| Compound | Symmetry | Case | Theory | Remark | Result | observed |
|---|---|---|---|---|---|---|
| tetragonal LaAs2O4I | P4/mmm, #123 | - | MACE-MPA-0 (machine-learned potential) | - | wavenumber of the lowest-lying optical phonon at the Brillouin zone centre (negative if imaginary) -259.2 cm^-1 | - |
| AlB2-type TaB2 | - | - | r2SCAN meta-GGA | - | atomic volume 9.1 Å^3/atom | volume = 8.81 Å³/atom (diffraction) |
| chalcopyrite ZnGeN2 | - | ε_biax = -0.5% in the (001) plane | r2SCAN meta-GGA | - | computed energy gap 2.06 eV | unstrained ZnGeN2 (Pna21): band gap = 3.4 eV (photoluminescence) |
| InPd2Cu | Fm-3m | - | MS0 | - | computed energy gap 0.00 eV | - |
| monoclinic Sr2TiZrO6 | C2/m, #12 | - | DFT (PBEsol) | - | bulk modulus B 170 GPa | - |
| tetragonal Ti4CoCu3 | P4mm, #99 | - | r2SCAN meta-GGA | without LO-TO splitting | highest optical phonon frequency at Γ 302 cm^-1 | - |
| NaBeP | P4/nmm | - | PET-OMAD-S (machine-learned potential) | - | elastic stiffness constant C44 35.14 GPa; Hill-averaged Poisson ratio 0.215; speed of sound (longitudinal, polycrystalline) 6.704 km/s; polycrystalline transverse sound velocity 4.042 km/s; Debye temperature from elastic constants 532.9 K | - |
| tetragonal BaAgO2 | P4/mmm, #123 | - | HSE06 hybrid DFT | - | DOS within ~0.2 eV of EF 0.126 states/eV per atom | - |
| Hf5InPt4 | C2/m | - | r2SCAN meta-GGA | - | bulk modulus B 139 GPa | - |
| OII-HfO2 | - | - | r2SCAN meta-GGA | - | wavenumber of the lowest-lying optical phonon at the Brillouin zone centre (negative if imaginary) 83.10 cm^-1; average high-frequency dielectric constant 5.317; direction-averaged n(0) 2.306 | HfO2 (phase not stated): electronic permittivity = 4 (refractive index squared), refractive index = 1.95 (infrared) |
| monoclinic Cd2Hg2ZnS5 | Cm, #8 | - | r²SCAN+SOC | - | formation enthalpy -0.62 eV/atom | - |
| cubic Fe2GaGe | Fm-3m, #225 | - | RPA@PBEsol | doubtful: it includes the strain energy of another functional's geometry | formation enthalpy -0.01 eV/atom | - |
| monoclinic CsHF | C2/m, #12 | - | TPSS | - | computed lowest direct bandgap 6.189 eV | - |
| orthorhombic Sc2Co2MnCuGe4 | C222, #21 | - | PBEsol+DMFT | - | largest paramagnetic-state d-shell local moment at long times 2.573 μ_B; largest equal-time local magnetic moment of any d shell 2.983 μ_B | - |
| Li7O2I3 | I4/mmm | on the lattice of Li7O2Br3 | HSE06 hybrid DFT | - | computed lowest direct bandgap 5.582 eV | - |
| monoclinic Sc3PS2 | C2/m, #12 | - | BEEF-vdW | - | DOS within ~0.4 eV of EF 0.487 states/eV per atom | - |